First-principles data

Task: estimate the PET-OMat-S (machine-learned potential) result for K2CaTiS4 (space group P2/m).
Answer: volume 24.0 Å³/atom

Measurements on SrO (Fm-3m) at ambient pressure find a volume of 17.19 Å³/atom (298 K, diffraction).
Task: estimate the rigid-ion Morse (force field) result for rocksalt SrO (space group Fm3̄m) (under 12 GPa).
Answer: volume 15.1 Å³/atom

Task: estimate the PBEsol result for Ba₂CuO₂F₂ (space group I4/mmm).
Answer: volume 15.6 Å³/atom

As measured, unstrained CaSiO3 (P-1) has a volume of 13.36 Å³/atom (diffraction).
Task: estimate the LDA result for davemaoite (CaSiO₃) (space group Pm3̄m) (ε_[001] = +2%, uniaxial).
Answer: volume 8.9 Å³/atom

Q: What does BEEF-vdW give for Cu₂HgSiSe₄ (space group I4̄2m)?
A: The volume is 23.9 Å³/atom.

Task: estimate the vdW-DF result for NaAgF2 (space group P63/mmc).
Answer: volume 14.9 Å³/atom

Q: What does r2SCAN give for NaZr₂BiTe₂ (space group R3̄m)?
A: The volume is 28.1 Å³/atom.

Task: estimate the PET-MAD-S 1.6 (machine-learned potential) result for PtAu5 (space group C2/m) (at 4 GPa).
Answer: volume 16.9 Å³/atom

Q: What does LDA give for Sc₂RuIr (space group P4/mmm)?
A: The volume is 15.5 Å³/atom.

Q: What does r2SCAN+rVV10 give for Sc₃AgAl₂ (space group P4/mmm)?
A: The volume is 19.4 Å³/atom.

In experiments on ZrP (Fm-3m), the volume is 18.30 Å³/atom (diffraction).
Q: What does r2SCAN give for ZrP (space group Fm3̄m)?
A: The volume is 18.5 Å³/atom.

Q: What does PBEsol give for CsIn₂ (space group Imma)?
A: The volume is 34.6 Å³/atom.